Compound, Symmetry, Case, Functional, Remark, Result, observed
MgO₆RuTa, P4₂nm, -, r²SCAN + SOC, -, orbital moment per Ru atom (M ∥ c) -0.014 Bohr magnetons; orbital magnetic moment of ruthenium with spins along the a axis -0.022 Bohr magnetons, -
Cr₂S₂Se₂Zn, F4̄3m, -, r²SCAN + SOC, -, orbital moment per Cr atom (M ∥ c) -0.009 Bohr magnetons; orbital moment per Se atom (M ∥ c) 0.004 Bohr magnetons; orbital magnetic moment of chromium with spins along the a axis -0.009 Bohr magnetons, -
CrPd₄V, P4/mmm, -, DFT-r2SCAN, -, V 3d contribution to N(EF) in states per eV per V atom 1.86; Cr 3d contribution to N(EF) in states per eV per Cr atom 1.09; Pd 4d contribution to N(EF) in states per eV per Pd atom 0.55, -
hexagonal lanthanum bromide, -, at the r2SCAN+rVV10 geometry, G0W0@PBE, -, theoretical band gap Eg 5.4 eV, band gap = 5.9 eV
CaSb2F12, P-1, holes, HSE06 + SOC, "The holes are so heavy that they may hop rather than move in bands, which the calculation assumes", maximum PF/τ at 600 K 4.2 ×10¹⁰ W/(m K² s); maximum PF/τ at 900 K 4.0 ×10¹⁰ W/(m K² s), -
Ba₅SbSi₂, I4/mcm, -, DFT-r2SCAN, -, theoretical band gap Eg 0.0 eV, -
BMgPd₂Pt, P4/mmm, -, DFT-r2SCAN, -, electric field gradient Vzz at Pd 2.35 ×10²¹ V/m², -
TaN(101̄0) (P6̄m2)/cubic PbS(100), -, -, r²SCAN+rVV10 with HSE06 band edges, this method failed a lab check: a barrier's change between two metals on one substrate, electron injection barrier 0.22 eV, -
Mo₂SSe₂Te, P3m1, hole carriers, r²SCAN + SOC, "The undoped crystal's own electrons and holes change the coefficient by 10 μV/K or more up to 10²⁰ per cm³ at 300 K, up to 10²⁰ at 600 K and up to 10²¹ at 900 K, and the second set's often at heavier doping and lower temperature too. Those values hang on the overlap, and on giving electrons and holes the same relaxation time. r2SCAN can close a real gap. HSE06 gives these bands no gap", Seebeck coefficient α for a doping density of 1e+18/cm³ at 600 K 11 μV/K; Seebeck coefficient α for a doping density of 1e+19/cm³ at 600 K 14 μV/K, -
Al₈MnRh₂, Immm, -, DFT-r2SCAN, -, TN 188 K; mean-field transition temperature TMF 279 K; TCW 113 K; energy width of the spin-wave spectrum 105 meV; maximum spin-wave velocity 42 km s⁻¹, -
Au₂LaZn₅, Immm, -, DFT-r2SCAN, -, electric field gradient Vzz at Au -12.9 ×10²¹ V/m²; η of the EFG at Au 0.25, -
HgH2F3, P21/m, -, r²SCAN+rVV10, -, electric field gradient Vzz at Hg -26.6 ×10²¹ V/m²; η of the EFG at Hg 0.68; modulus of the mercury nuclear quadrupole coupling e²Qq/h 249 MHz; maximum mercury nuclear quadrupole resonance (NQR) frequency 134 MHz, -
Ag₄F₂Se, Fdd2, -, GW (G0W0@HSE06), -, theoretical band gap Eg 0.9 eV, -
uranium(VI) oxide (UO₃), Pm3̄m, "Ta_U center, in equilibrium with the host's decomposition products", r²SCAN with HSE06 band edges, "The perfect crystal gains by a distortion that a defect or a carrier set off in another calculation, so it is probably unstable at 0 K, and these numbers are for the undistorted form", E_form (EF at midgap) 1.00 eV, -
CaCuF₆, R3̄m, -, DFT-HSE06, -, theoretical band gap Eg 0.1 eV, -
Mg2SeS, P-4m2, -, DFT-r2SCAN, signs depend on the cell's orientation, lattice contribution to the linear electro-optic coefficient r51 0.67 pm/V; lattice contribution to the linear electro-optic coefficient r13 0.67 pm/V, -